PBEsol predicts that a neutral In vacancy (11-fold site) in Ag2In3 in P-3m1 (calculated in a cell of 30 atoms) (remark: doubtful) has a density of states within about 0.4 eV of the Fermi level of 0.360 states/eV per atom. In the lab, TaPbSe2 (P-6m2) shows a volume of 23.96 Å³/atom (diffraction). SevenNet-0 (machine-learned potential) gives TaPbSe2 in P-6m2 a volume of 25 Å³ per atom. Measurements on InP (F-43m) find a volume of 25.27 Å³/atom (diffraction). PET-OMat-S (machine-learned potential) gives indium(III) phosphide in P63/mmc a volume of 22 Å³ per atom. PBE+D3(BJ) predicts that a Sb dopant on a Sn site (site 3 of 3) in Sn3S2Se4 in P3m1 (1/12 substitution) (remark: doubtful: the moment doesn't fit the electron count, so bands are partly filled on this k-mesh) has a net spin moment of the cell of 0.555 μB and a largest spin moment on one atom of 0.055 μB. r2SCAN predicts that a neutral Se vacancy in a sheet of gallium(II) selenide (calculated in a cell of 36 atoms) has an ionization potential of 5.8 eV. r2SCAN gives a neutral W vacancy (next to 6 Ge and 4 Si) in W4Ge3Si5 in Amm2 (24-atom cell, μ_i = μ_i(pure element)) a formation energy of 2.7 eV. PBEsol gives the (110) surface of Ta3Mo3N4 in P4mm (6.4 Å film) a mean distance to the nearest neighbour of 2.072 Å, a distance between the film's outermost nuclei of 4.697 Å and a shortest distance between two atoms of 2.024 Å. PBE+D3(BJ) predicts that a nanosheet of MoSTe in R3m (1 layer thick) has a cleavage energy of 0.7 J/m². PBEsol gives Br substituting for Se (next to 1 Cd and 3 Mg) in MgCdSe2 in P63mc (6.25% Br) a calculated widest gap near the Fermi level of 0.989 eV and a calculated gap between filled and empty levels of 0.000 eV. PBE+D3(BJ) predicts that a nanosheet of niobium diselenide in R-3m (4-layer-thick film) has a mean distance to the nearest neighbour of 2.594 Å, a height between the outermost atoms of 22.38 Å and a mean spacing of the layers of 6.332 Å. When Se (phase not stated) is measured, the bulk modulus is 9.1 GPa (measurement temperature between 1 and 300 K). r2SCAN+D4 predicts that selenium in Pm-3m has a bulk modulus of 80 GPa. PBE predicts that CaPb in P4/mmm has a density of states within about 0.4 eV of the Fermi level of 0.480 states/eV per atom. PET-MAD-S 1.6 (machine-learned potential) gives the (110) surface of YPdGe in F-43m (11.4 Å film) a surface energy of 1.2 J/m². MACE-MPA-0 (machine-learned potential) gives WMnAs in P4/nmm a volume of 14 Å³ per atom. PBE gives a (11-20)-oriented surface of 1H-CaAlSi (12.6 Å thick film) a surface energy of 1.0 J/m². PBE predicts that a Li dopant on a Cu site in C15 MgCu2 (1/16 substitution) has a substitution energy of 0.2 eV. PBE gives a (110)-oriented surface of zincblende niobium mononitride (13.5 Å thick film) a surface energy of 0.3 J/m². PBEsol gives AlGaSb2 in C222 a volume of 23 Å³ per atom. PET-MAD-S 1.6 (machine-learned potential) gives VGe2Sb in R3m a lowest optical phonon at the zone centre (negative if imaginary) of 79.59 cm⁻¹. PBE gives an As dopant on a Si site (next to 3 Hf, 2 Si and 4 Ti) in HfTiSi2 in Pmn21 (1/16 substitution) (remark: doubtful: it includes the strain energy of another functional's geometry) a substitution energy of 0.4 eV. r2SCAN predicts that HfZr3N4 in Pm-3m has a density of states within about 0.4 eV of the Fermi level of 0.314 states/eV per atom, a shear modulus (Hill average) of 162.8 GPa, a Young's modulus (Hill average) of 406.8 GPa, an energy of mixing from ZrN and HfN in the Fm-3m structure of 3.254 meV/atom, a Poisson's ratio (Hill average) of 0.250 and a longitudinal speed of sound in a polycrystal of 7.426 km/s. PBE predicts that Y2Sc2AlN5 in R3m (remark: doubtful: it includes the strain energy of another functional's geometry) has a formation energy of -1.6 eV per atom. RPBE gives Co2Ni2SiGe in Pm a density of states within about 0.4 eV of the Fermi level of 0.734 states/eV per atom, a spin polarisation near the Fermi level of -24.38 % and a largest spin moment on one atom of 0.631 μB. SevenNet-0 (machine-learned potential) gives a Mg dopant on an Al site (next to 2 N) in In2Al2N3P in Pmm2 (1/8 substitution) a substitution energy of 0.4 eV.